First-principles data

Compound, Space group, System, Functional, Remark, Result, experimental value
Ir3RhIn4, #229, -, DFT (PBEsol), -, DOS within ~0.4 eV of E_F 0.500 states/eV per atom; ω_max(Γ) of the simulation cell 202.5 1/cm, -
L10 CoPt, P4/mmm, -, DFT (PBEsol), -, DOS within ~0.2 eV of E_F 1.106 states/eV per atom; mean Fermi velocity ⟨v_F⟩ 3.967 10⁵ m/s; spin polarization P close to the Fermi level -61.56 %; largest atomic spin magnetic moment 1.824 Bohr magnetons, "ordered moment 1.7 μB (for Co, on a powder)"
IrRh2Ga3, #123, -, PET-OMat-S (machine-learned potential), -, volume per atom 14 Å^3/atom, -
face-centered cubic gold, -, -1.5% biaxial strain in the (111) plane, DFT (r2SCAN), "doubtful: the k-mesh, or the interpolation on it, may be too coarse", volume per atom 17 Å^3/atom, unstrained Au (Fm-3m): volume 16.96 Å³/atom (diffraction)
PbBrI, #166, at 2 GPa, r2SCAN+D3(BJ), without LO-TO splitting, highest optical phonon frequency at Γ 148 1/cm, -
In5AlN6, #146, -, SevenNet-0 (machine-learned potential), without LO-TO splitting, highest optical phonon frequency at Γ 585 1/cm, -
MnSi2, P6422, -, DFT (PBEsol), without LO-TO splitting, highest optical phonon frequency at Γ 470 1/cm, -
SiP (silicon phosphide), #166, +2% biaxial strain in the (0001) plane, HSE06+D3(BJ), -, computed bandgap energy 0.9 eV, unstrained SiP (Cmc21): band gap 1.71 eV
Be3Hg2SSe4, #160, -, PET-OMAD-S (machine-learned potential), -, volume per atom 21 Å^3/atom, -
Sc3Ru2Cu, #65, -, PET-OMat-S (machine-learned potential), -, bulk elastic modulus 118 GPa, -
Ca2CdZnTe4, #82, -, hybrid DFT (HSE06), -, computed minimum direct band gap 2.811 eV, -
SiAsS, #2, +2.4% uniaxial strain along [100], GLLB-SC, -, computed minimum direct band gap 2.789 eV, -
Be2LiGaSe4, I-42m, -, MACE-MPA-0+D3(BJ) (machine-learned potential), -, C44 39.69 GPa; isotropic Poisson ratio (VRH) 0.291; longitudinal wave velocity of the polycrystalline aggregate 4.910 km/s; shear sound speed (polycrystalline) 2.666 km/s; Debye temperature (elastic) 328.9 K, -
tetragonal SRO, #140, -, DFT (r2SCAN), -, DOS within ~0.2 eV of E_F 0.253 states/eV per atom; spin polarization P close to the Fermi level -91.29 %; largest atomic spin magnetic moment 1.247 Bohr magnetons, "SrRuO3 (Pnma): ordered moment 1.4 μB (for Ru, neutron powder diffraction)"
TiCr2SiC4, #156, -, DFT (PBEsol), -, volume per atom 11 Å^3/atom, -
WCo2Cu, I4/mmm, -, DFT (r2SCAN), -, formation energy per atom 0.2 eV per atom, -